DFT results

compound; symmetry; system; method; result; measured
B2 cesium bromide; -; -; WC; "ν_VRH 0.243; speed of sound (longitudinal, polycrystalline) 2.585 km/s; transverse elastic wave velocity in the polycrystal 1.506 km/s; θD^el 148.4 K"; Poisson's ratio = 0.263 (CsCl type, single crystal, 286 K, Hill average of single-crystal constants, ultrasonic pulse), longitudinal speed of sound = 2.464 km/s (CsCl structure, polycrystal, derived from elastic constants and density, VRH average), transverse speed of sound = 1.393 km/s (CsCl structure, polycrystal, derived from elastic constants and density, VRH average), Debye temperature = 125 K
inverse perovskite strontium lithium hydride; -; -; DFT (PBE); "ν_VRH 0.095; speed of sound (longitudinal, polycrystalline) 6.018 km/s; transverse elastic wave velocity in the polycrystal 4.026 km/s; θD^el 585.6 K"; -
RbCsPtI6; F-43m; -; DFT (PBEsol); "ν_VRH 0.285; speed of sound (longitudinal, polycrystalline) 1.893 km/s; transverse elastic wave velocity in the polycrystal 1.039 km/s; θD^el 101.5 K"; -
B1 hafnium monocarbide; -; -; DFT (PBE); "ν_VRH 0.196; speed of sound (longitudinal, polycrystalline) 6.197 km/s; transverse elastic wave velocity in the polycrystal 3.811 km/s; θD^el 538.1 K"; Poisson's ratio = 0.166 (polycrystal, 95% dense, 298 K), Debye temperature = 549 K (calorimetric, per gram-atom basis, average or preferred value, low-temperature heat capacity)
CTiO4; F-43m; -; DFT (PBEsol); "ν_VRH 0.385; speed of sound (longitudinal, polycrystalline) 9.386 km/s; transverse elastic wave velocity in the polycrystal 4.056 km/s; θD^el 538.0 K"; -
Cs2CdPbH6; Fm-3m; -; DFT (PBEsol); "ν_VRH 0.235; speed of sound (longitudinal, polycrystalline) 3.221 km/s; transverse elastic wave velocity in the polycrystal 1.897 km/s; θD^el 243.4 K"; -
sulvanite-type copper tantalum sulfide; -; -; DFT (PBEsol); "ν_VRH 0.249; speed of sound (longitudinal, polycrystalline) 3.989 km/s; transverse elastic wave velocity in the polycrystal 2.307 km/s; θD^el 280.4 K"; -
indium(I) iodide; Pm-3m; -; DFT (LDA); "ν_VRH 0.340; speed of sound (longitudinal, polycrystalline) 2.584 km/s; transverse elastic wave velocity in the polycrystal 1.272 km/s; θD^el 132.6 K"; -
cubic double perovskite Cs2InSbBr6; -; -; DFT (r2SCAN); "ν_VRH 0.296; speed of sound (longitudinal, polycrystalline) 2.597 km/s; transverse elastic wave velocity in the polycrystal 1.397 km/s; θD^el 136.0 K"; -
La3InC; Pm-3m; -; DFT (PBEsol); "ν_VRH 0.248; speed of sound (longitudinal, polycrystalline) 4.079 km/s; transverse elastic wave velocity in the polycrystal 2.361 km/s; θD^el 258.3 K"; -
rock-salt YAs; Fm-3m; -; DFT (PBE); "ν_VRH 0.224; speed of sound (longitudinal, polycrystalline) 5.180 km/s; transverse elastic wave velocity in the polycrystal 3.090 km/s; θD^el 349.1 K"; -
rock-salt SrTe; Fm-3m; -; DFT (PBEsol); "ν_VRH 0.246; speed of sound (longitudinal, polycrystalline) 3.619 km/s; transverse elastic wave velocity in the polycrystal 2.100 km/s; θD^el 209.7 K"; -
cubic strontium hafnate; -; -; DFT (PBE); "ν_VRH 0.248; speed of sound (longitudinal, polycrystalline) 6.355 km/s; transverse elastic wave velocity in the polycrystal 3.679 km/s; θD^el 500.0 K"; SrHfO3 (orthorhombic perovskite, Pnma): longitudinal speed of sound = 6118 m/s, or 6.118 km/s (ceramic, 298 K, 91% dense, ultrasonic pulse-echo), transverse speed of sound = 3531 m/s (ceramic, 298 K, 91% dense, ultrasonic pulse-echo), Debye temperature = 490 K (ceramic, from elastic constants, 91% dense, ultrasonic pulse-echo)
perovskite-type Sc3BIn; -; -; DFT (PBEsol); "ν_VRH 0.216; speed of sound (longitudinal, polycrystalline) 6.076 km/s; transverse elastic wave velocity in the polycrystal 3.657 km/s; θD^el 444.4 K"; -
potassium bromide; Fm-3m; at the lattice parameters of KI; DFT (LDA); "ν_VRH 0.131; speed of sound (longitudinal, polycrystalline) 2.388 km/s; transverse elastic wave velocity in the polycrystal 1.556 km/s; θD^el 149.5 K"; "unstrained KBr (Fm-3m): Debye temperature = 180 K (calorimetric); unstrained KBr (rock salt, Fm-3m): Poisson's ratio = 0.276 (single crystal, 300 K, Hill average of single-crystal constants, ultrasonic pulse), longitudinal speed of sound = 3.051 km/s (single crystal, 300 K, Hill average of single-crystal constants, ultrasonic pulse), transverse speed of sound = 1.696 km/s (single crystal, 300 K, Hill average of single-crystal constants, ultrasonic pulse)"
cubic perovskite BTO; -; -; DFT (PBEsol); "ν_VRH 0.233; speed of sound (longitudinal, polycrystalline) 7.402 km/s; transverse elastic wave velocity in the polycrystal 4.367 km/s; θD^el 618.6 K"; "BaTiO3 (P4mm): longitudinal speed of sound = 5.65 km/s (density 5.5 g/cm3), transverse speed of sound = 2.9 km/s; BaTiO3 (tetragonal, P4mm): Poisson's ratio = 0.332 (polycrystal, 293 K, isotropic average from single-crystal data)"
α-tin; Fd-3m; -; DFT (PBE); "ν_VRH 0.265; Vickers hardness (empirical model) 3.082 GPa; speed of sound (longitudinal, polycrystalline) 3.443 km/s; transverse elastic wave velocity in the polycrystal 1.948 km/s; θD^el 194.2 K"; "Debye temperature = 210 K (gray, calorimetric, low-temperature limit); Sn (I41/amd): Poisson's ratio = 0.33 (293 K, annealed), Vickers hardness = 5 kgf/mm², or 0.049 GPa, longitudinal speed of sound = 3300 m/s (293 K), transverse speed of sound = 1.67 km/s (293 K, isotropic solid)"
Cs2HgSe; Fm-3m; -; DFT (r2SCAN); "ν_VRH 0.281; speed of sound (longitudinal, polycrystalline) 2.166 km/s; transverse elastic wave velocity in the polycrystal 1.195 km/s; θD^el 115.7 K"; -
arsenolite (arsenic(III) oxide); Fd-3m; -; r2SCAN+D3(BJ); "ν_VRH 0.183; speed of sound (longitudinal, polycrystalline) 2.713 km/s; transverse elastic wave velocity in the polycrystal 1.691 km/s; θD^el 219.1 K"; "As2O3 (amorphous): Poisson's ratio = 0.32; As2O3 (phase not stated): Debye temperature = 140 K (measured at about half the Debye temperature)"
LaIn3; Pm-3m; -; vdW-DF-cx; "ν_VRH 0.262; speed of sound (longitudinal, polycrystalline) 3.637 km/s; transverse elastic wave velocity in the polycrystal 2.065 km/s; θD^el 230.0 K"; Debye temperature = 170 K (AuCu3 type, calorimetric, fit to heat capacity over 7-300 K)
Sn3N4; I-43d; -; DFT (r2SCAN); "ν_VRH 0.276; Vickers hardness (empirical model) 7.330 GPa"; Sn3N4 (Fd-3m): nanoindentation hardness = 13 GPa (polycrystal, load 0.003 N, nanoindentation)
pyrite-type SnO2; Pa-3; -; DFT (PBE); "ν_VRH 0.279; speed of sound (longitudinal, polycrystalline) 6.668 km/s; transverse elastic wave velocity in the polycrystal 3.693 km/s; θD^el 541.9 K"; "SnO2 (P42/mnm): Poisson's ratio = 0.29 (single crystal, Voigt-Reuss-Hill average of ultrasonic elastic constants), Debye temperature = 570 K; SnO2 (rutile, P42/mnm): longitudinal speed of sound = 7.062 km/s (298 K, Hill average from single-crystal constants, ultrasonic pulse), transverse speed of sound = 3.84 km/s"
diamond-cubic Ge; Fd-3m; -; DFT (r2SCAN); "ν_VRH 0.199; Vickers hardness (empirical model) 8.323 GPa; speed of sound (longitudinal, polycrystalline) 5.275 km/s; transverse elastic wave velocity in the polycrystal 3.235 km/s; θD^el 374.4 K"; Poisson's ratio = 0.28, microindentation hardness = 800 kgf/mm² (single crystal), longitudinal speed of sound = 5400 m/s (low frequency), transverse speed of sound = 3.207 km/s (cubic, 0 K), Debye temperature = 362 K (below 4 K)
HfOS; P213; -; DFT (PBE); "ν_VRH 0.316; speed of sound (longitudinal, polycrystalline) 5.161 km/s; transverse elastic wave velocity in the polycrystal 2.676 km/s; θD^el 357.3 K"; -